Simulation summary

formula  symmetry  theory  volume [A^3/atom]  measured
Al1 Br1 Se1  P3m1, No. 156  r²SCAN+rVV10  27  -
Er7 In9 O24  R-3, No. 148  r²SCAN  14  -
F3 In1  R-3c, No. 167  r²SCAN+rVV10  14  volume 15.19 Å³/atom (diffraction)
Fe3 Ga1 Ge1 Te3  R3m, No. 160  r²SCAN  23  -